[PET-MAD-S 1.6 (machine-learned potential)] Ti2AgIn (space group P4mm), neutral Ag-on-In antisite, 32-atom cell, from the pure elements: formation energy = 0.13 eV
[r2SCAN] rhombohedral CdGeO₆SnZn (space group R3): calculated band gap = 2.28 eV
[PBE] monoclinic HfO₄V (space group Pc), (010) surface plane, 9.9 Å film: electron affinity = 4.53 eV
[PET-OMat-S (machine-learned potential)] tetragonal ordered Hf₀.₅Ti₀.₅O₂ (space group P4̄2₁m), neutral lithium interstitial, 24-atom cell, from the pure elements: formation energy = -1.39 eV
[LDA] trigonal Al₃Pt₂ (space group P3̄m1), substitutional nickel on the platinum site, 1 in 12 (remark: doubtful: it includes the strain energy of another functional's geometry): substitution energy = 1.10 eV
[PBEsol] Ta2Si (space group I4/mcm), neutral Si-on-Ta antisite, 24-atom cell: density of states within about 0.4 eV of the Fermi level = 0.584 states/eV per atom
[HSE06@PBE] orthorhombic tridymite (SiO2) (space group C2221), (110) surface, 4.4 Å film: calculated smallest direct gap = 7.234 eV; vs expt.: bulk SiO2 (P42/mnm): optical gap 8.75 eV (single crystal, 290 K, optical absorption threshold)
[PBE] NbSn2Se6, sheet: calculated band gap = 0.00 eV
[MACE-MPA-0 (machine-learned potential)] monoclinic ordered Cd₀.₄Zn₀.₆O (space group Cm): formation energy = -1.38 eV/atom
[LAK] wurtzite BP (space group P63mc), (11-20) surface, 11.2 Å film: calculated band gap = 1.25 eV; vs expt.: bulk BP (zinc blende, F-43m): band gap 2.0 eV
[PBE] orthorhombic Al₄TaTi (space group Amm2), neutral hydrogen interstitial, 36-atom cell: largest shift of a host atom = 0.076 Å
[PBEsol] B1 lead selenide, (001) surface plane, 9.3 Å film: surface energy = 0.29 J/m2
[rev-vdW-DF2] rhombohedral Br₆FeRu (space group R3) (remark: doubtful): formation energy = -0.61 eV/atom
[PBE+D3(BJ)] 3C-aluminum nitride, (110) surface plane, 9.3 Å film: electron affinity = 3.13 eV; vs expt.: AlN (wurtzite, P63mc): electron affinity 1.9 eV (298 K)
[r2SCAN+D3(BJ)] trigonal SeTeZr (space group P3m1), 2D sheet, 3 layers: cleavage energy = 0.37 J/m2
[PBE] GeSiO4 (space group C2221), (110) surface, 5.0 Å film (remark: doubtful: it includes the strain energy of another functional's geometry): surface energy = 0.58 J/m2
[LDA] cesium tin(IV) iodide double perovskite: volume = 40.7 Å³/atom; vs expt.: volume 43.67 Å³/atom (293 K, diffraction)
[PBEsol] PtS₂Se₆Sn₃, 2D sheet: energy of mixing from Pt2SSe3 and Sn2SSe3 as such sheets = -13.2 meV/atom
[PBEsol] LiAg3 (space group P63/mmc), Cu substituting for Li, 25% Cu (remark: doubtful): density of states within about 0.4 eV of the Fermi level = 0.289 states/eV per atom
[LDA] rhombohedral bismuth selenide: volume = 27.6 Å³/atom; vs expt.: volume 28.38 Å³/atom (diffraction)
[PBEsol] monoclinic GeHfSi₃Ti (space group C2), (100) surface plane, 6.5 Å film: surface energy = 1.90 J/m2
[HSE06@PBE] rhombohedral ordered ZnS₀.₅Se₀.₅ (space group R3m), (112̄0) surface plane, 5.8 Å film: electron affinity = 3.40 eV
[HSE06@PBE] trigonal SeTeW (space group P3m1): calculated widest gap near the Fermi level = 0.944 eV, calculated gap between filled and empty levels = 0.944 eV
[RPBE] orthorhombic AuCuSn₈ (space group C222), (010) surface plane, 17.7 Å film: work function = 3.73 eV
[r2SCAN] orthorhombic Co₂Fe (space group Cmcm), (001) surface plane, 10.2 Å film (remark: doubtful: it includes the strain energy of another functional's geometry): surface energy = 2.07 J/m2
[PBEsol] 2H-silicon carbide (space group P6₃mc), neutral hydrogen interstitial, 48-atom cell: largest shift of a host atom = 0.029 Å
[LDA] hexagonal Si₃Ti₃V₂ (space group P6₃/mcm), substitutional molybdenum on the vanadium site, 1 in 8: lattice constant a = 7.236 Å, lattice constant c = 4.872 Å, mean distance from the doped site to its 8 nearest neighbours = 2.536 Å, change in volume per atom = 0.795 %
[r2SCAN] monoclinic C₄Hf₂NbTa (space group C2/m), (010) surface plane, 8.1 Å film: work function = 3.65 eV
[PBE] trigonal AlGa₂N₄Sc (space group P3m1), substitutional magnesium on the scandium site, 1 in 4: lattice constant a = 3.247 Å, lattice constant c = 10.62 Å, mean distance from the doped site to its 4 nearest neighbours = 2.062 Å, change in volume per atom = -0.549 %
[SevenNet-0 (machine-learned potential)] Sc4AlN5 (space group I4/mmm): shear modulus (Hill average) = 115.8 GPa, Young's modulus (Hill average) = 291.2 GPa, elastic constant C11 = 371.9 GPa, elastic constant C12 = 118.2 GPa, elastic constant C13 = 126.1 GPa, elastic constant C33 = 317.5 GPa
[PBE] AuCu3-type Bi₃La, (111) surface plane, 8.7 Å film: density of states within about 0.2 eV of the Fermi level = 0.553 states/eV per atom
[PBE] germanium diselenide (GeSe₂), (110) thin film, about 7 Å thick, with O for the outermost Se: work function = 4.76 eV